Calculated properties

Crystal & Symmetry & Case & Functional & Result & observed \\
\hline
La$_2$Re$_2$Ga$_2$C & No. 12 & - & r2SCAN & ΔE$_f$ -0.45 eV atom⁻¹ & - \\
PbGd$_4$O$_4$Br & No. 131 & - & r2SCAN+rVV10 & net spin moment 0.03 μB/atom & - \\
orthorhombic calcium ferrate(IV) & - & double counting: following, kelvin: 600 & PBEsol+DMFT at 600 K, paramagnetic & PM-phase electronic gap within DMFT 0.0 eV; maximum persistent local moment μ$_{loc}$ (one Cartesian component, paramagnetic DMFT) 3.7 Bohr magnetons; largest instantaneous local magnetic moment along one axis from DMFT 3.91 Bohr magnetons & - \\
quaternary Heusler VMnCoAl & - & - & r2SCAN & net spin moment 0.00 μB/atom & - \\
PtRh$_2$O$_4$ & No. 13 & - & r2SCAN & net spin moment 0.00 μB/atom & - \\
Ba$_2$MnTcO$_6$ & No. 166 & - & r2SCAN+U & ΔE$_f$ -2.48 eV atom⁻¹ & - \\
CsAlTe3 & P21/c & - & r2SCAN+rVV10 & cell volume per atom 39.3 Å3/atom & - \\
InTaO$_4$ (indium orthotantalate) & No. 30 & - & r2SCANh & cell volume per atom 12.0 Å3/atom & InTaO4 (P2/c): volume 11.98 Å³/atom (diffraction) \\